Simulation summary

formula & space group & case & method & result & experiment \\
\hline
CaThNb2O8 & C2 & - & r2SCAN with independent particles and HSE06's gap, at 589 nm & refractive index at 589 nm 2.13 & - \\
ThTi2O6 & C2/m & - & r2SCAN with independent particles and HSE06's gap, at 589 nm & refractive index at 589 nm 2.20 & - \\
MgMoO4 & P-421m & gap: HSE06, wavelength: 589, thickness: 500 & r2SCAN with independent particles and HSE06's gap, at 589 nm & refractive index at 589 nm 2.42; birefringence at 589 nm 0.194 & MgMoO4 (C2/m): refractive index 1.82 (powder, at 589 nm, least principal value, grain immersion in white light) \\
KNbS3 & Cmc21 & gap: HSE06, wavelength: 589, thickness: 500 & r2SCAN with independent particles and HSE06's gap, at 589 nm & refractive index at 589 nm 3.08; birefringence at 589 nm 0.936 & - \\
Li2TiS3 & Fddd & gap: G0W0, wavelength: 589, thickness: 500 & an independent-particle absorption spectrum (r2SCAN+rVV10, shifted to G0W0's gap) & refractive index at 589 nm 3.96; birefringence at 589 nm 0.452 & - \\
LuAl3O6 & R3 & - & r2SCAN with independent particles and HSE06's gap, at 589 nm & refractive index at 589 nm 1.84 & - \\
Ba2AgPS & P63/mmc & gap: HSE06, wavelength: 589, thickness: 500 & r2SCAN with independent particles and HSE06's gap, at 589 nm & refractive index at 589 nm 3.13; birefringence at 589 nm 0.503 & - \\
AlSF & P-6m2 & gap: HSE06, wavelength: 589, thickness: 500 & PBE with independent particles and HSE06's gap, at 589 nm & refractive index at 589 nm 1.94; birefringence at 589 nm 0.299 & - \\
monoclinic GaAlO3 & - & - & r2SCAN with independent particles and HSE06's gap, at 589 nm & refractive index at 589 nm 1.79 & - \\